Simulation summary

- ScNi2Al in Fm-3m: DFT-PBE formation enthalpy -0.63 eV atom⁻¹
- LiGeAs in R3m, rhombohedral: HSE06+D3 formation enthalpy -0.34 eV atom⁻¹
- BaCaAs2O7 in P21/c, monoclinic: r²SCAN+rVV10 formation enthalpy -2.31 eV atom⁻¹
- Mg2RhIr in Imm2, orthorhombic: DFT-PBE formation enthalpy -0.28 eV atom⁻¹
- LiMgZnGa in F-43m: DFT-PBE formation enthalpy -0.16 eV atom⁻¹
- Pb3Ti2Br4 in P-3m1: optB86b-vdW formation enthalpy -0.73 eV atom⁻¹
- SrCu2S2 in I4/mmm, tetragonal: DFT-r2SCAN formation enthalpy -1.06 eV atom⁻¹
- MgSc2Se4 (magnesium scandium selenide) in Cmmm, orthorhombic: HSE06+D3 formation enthalpy -1.74 eV atom⁻¹
- YBiTe in P4/nmm, tetragonal: rev-vdW-DF2 formation enthalpy -1.05 eV atom⁻¹
- RbLi2Re3O12 in P213, cubic, no spin: DFT-r2SCAN formation enthalpy -1.98 eV atom⁻¹
- Mg3Rh3Pb in R-3m, rhombohedral: DFT-r2SCAN formation enthalpy -0.44 eV atom⁻¹
- ThTiBr8 in P-43m, cubic: r²SCAN+rVV10 formation enthalpy -1.45 eV atom⁻¹
- KI (potassium iodide) in P63/mmc, hexagonal: DFT-r2SCAN formation enthalpy -1.64 eV atom⁻¹ [experimental value: KI (NaCl type, Fm-3m): formation enthalpy -327.6 kJ/mol (298 K)]
- Ba3In2N4 in C2/c, monoclinic: DFT-r2SCAN formation enthalpy -0.45 eV atom⁻¹
- KLi2Hg3 in P6/mmm, hexagonal: DFT-r2SCAN formation enthalpy -0.27 eV atom⁻¹
- KSn3SbTe5 in R-3m, rhombohedral: r²SCAN+rVV10 formation enthalpy -0.42 eV atom⁻¹
- LiTlO2 in Pnma, orthorhombic: DFT-r2SCAN formation enthalpy -1.27 eV atom⁻¹
- LiSnP in R3m, rhombohedral: DFT-r2SCAN formation enthalpy -0.38 eV atom⁻¹
- Bi2Te3 (bismuth telluride) in C2/m, monoclinic: r²SCAN+D4 formation enthalpy -0.20 eV atom⁻¹ [experimental value: Bi2Te3 (R-3m): formation enthalpy -79.21 kJ/mol (powder, 298 K, EMF of concentration cells)]
- L12 LiAl3: DFT-r2SCAN formation enthalpy -0.09 eV atom⁻¹
- Li4RuH5 in I4/m, tetragonal: DFT-r2SCAN formation enthalpy -0.44 eV atom⁻¹
- TiNb2Sn in P42/mmc, tetragonal: DFT-r2SCAN formation enthalpy -0.25 eV atom⁻¹
- hexagonal KW3O9 in P6/mmm, hexagonal: r²SCAN+rVV10 formation enthalpy -2.38 eV atom⁻¹
- YbBC in P-6m2: r²SCAN+rVV10 formation enthalpy -0.43 eV atom⁻¹
- Hg2SnCl6 in P1: r²SCAN+rVV10 formation enthalpy -0.97 eV atom⁻¹
- Y6NiI10 in P-1, triclinic: r²SCAN+rVV10 formation enthalpy -1.41 eV atom⁻¹
- Ti3B2 in P4/mbm: DFT-r2SCAN formation enthalpy -0.64 eV atom⁻¹
- InAlSe2 in I4/mcm, tetragonal: DFT-HSE06 formation enthalpy -0.77 eV atom⁻¹
- YAsTe4 in P4mm: r²SCAN+D4 formation enthalpy -0.63 eV atom⁻¹
- BiSn2Se3Br in P4/mmm: r²SCAN+rVV10 formation enthalpy -0.38 eV atom⁻¹
- HfSe2 (hafnium diselenide) in P-3m1, trigonal: HSE06+D3 formation enthalpy -1.53 eV atom⁻¹
- Li3AlW2O9 in P3c1, trigonal: DFT-r2SCAN formation enthalpy -2.54 eV atom⁻¹